tetragonal Ba2HfZrO6 (space group P4/mmm, tetragonal) by PBE → V/N 15 Å^3/atom
CdZn3O4 (space group Amm2) by MACE-MPA-0 (machine-learned potential) → V/N 14 Å^3/atom
Ta2NbC3 (space group P-3m1) by PET-OMAD-S (machine-learned potential) → V/N 11 Å^3/atom
Mg2AgZn (space group Fm-3m) by PET-OMat-S (machine-learned potential) → V/N 18 Å^3/atom
trigonal Al2NP (space group P3m1, trigonal) by PBEsol → V/N 15 Å^3/atom
monoclinic RuPtGeSi (space group P21, monoclinic) by PET-OMat-S (machine-learned potential) → V/N 14 Å^3/atom
TiSiGe (space group Fdd2) by PBE → V/N 15 Å^3/atom
CaZnSi2O6 clinopyroxene by rigid-ion Morse (force field) → V/N 11 Å^3/atom; vs observed: volume = 11.18 Å³/atom (diffraction)
orthorhombic RhPtNiAl3 (space group Amm2, orthorhombic) by PBEsol → V/N 13 Å^3/atom
orthorhombic perovskite CaZrS3 by SevenNet-l3i5 (machine-learned potential) → V/N 22 Å^3/atom
cubic CsKMnH6 (space group F-43m, cubic) by MACE-MPA-0 (machine-learned potential) → V/N 18 Å^3/atom
CuAu-ordered InGaP2 (space group P-4m2) by PET-OMAD-S (machine-learned potential) → V/N 23 Å^3/atom
cubic spinel CdIn2O4 by LDA → V/N 14 Å^3/atom; vs observed: volume = 13.75 Å³/atom (diffraction)
tetragonal Ti2NbN3 (space group I4/mmm, tetragonal) by PET-MAD-S 1.6 (machine-learned potential) → V/N 10 Å^3/atom
Au6Cu (space group R-3m) by EAM (force field) → V/N 16 Å^3/atom
rhombohedral YCl (space group R-3m, rhombohedral) by LDA → V/N 26 Å^3/atom